tetragonal NaLaZr2O6 (sodium lanthanum zirconium oxide) (space group P4/mmm, #123), pressure: 12 GPa; MACE-MPA-0 (machine-learned potential); volume 13 Å3/atom
orthorhombic TiNb3O8 (titanium niobium oxide) (space group Immm, #71), ε_biax = -1% in the (001) plane; r2SCAN; volume 11 Å3/atom
tetragonal BaFCl (space group P4/nmm, #129), ε_biax = -1% in the (100) plane; PET-OMat-S (machine-learned potential); volume 24 Å3/atom; vs experiment: unstrained BaFCl (P4/nmm): volume = 23.56 Å³/atom (diffraction)
cubic NiAsSe (space group P2_13, #198), pressure: 8 GPa; PBE; volume 16 Å3/atom; vs experiment: NiAsSe (P213) at ambient pressure: volume = 16.66 Å³/atom (diffraction)
hexagonal KGePBr2 (space group P-6m2, #187), pressure: 1.5 GPa; PBE; volume 29 Å3/atom
tetragonal Ba2TiSnO6 (barium titanium tin oxide) (space group P4/mmm, #123); r2SCAN; volume 13 Å3/atom
orthorhombic SrAl2TiO6 (strontium aluminum titanium oxide) (space group Imm2, #44); MACE-MPA-0 (machine-learned potential); volume 10 Å3/atom
monoclinic GeSiN2O (space group Cm, #8); MACE-MPA-0 (machine-learned potential); volume 13 Å3/atom
rhombohedral ordered Sc0.5In0.25Al0.25N (space group R3m, #160), ε_biax = +0.5% in the (0001) plane; PBEsol; volume 11 Å3/atom
monoclinic ordered Hf0.5Zr0.5NiSi2 (space group Pm, #6), ε_biax = +1.5% in the (001) plane; LDA; volume 14 Å3/atom
KCuH2O2 (space group C2); MACE-MPA-0+D3(BJ) (machine-learned potential); volume 14 Å3/atom
spinel cadmium indium selenide, uniaxial [111] strain of +1.6%; PET-OMat-S (machine-learned potential); volume 28 Å3/atom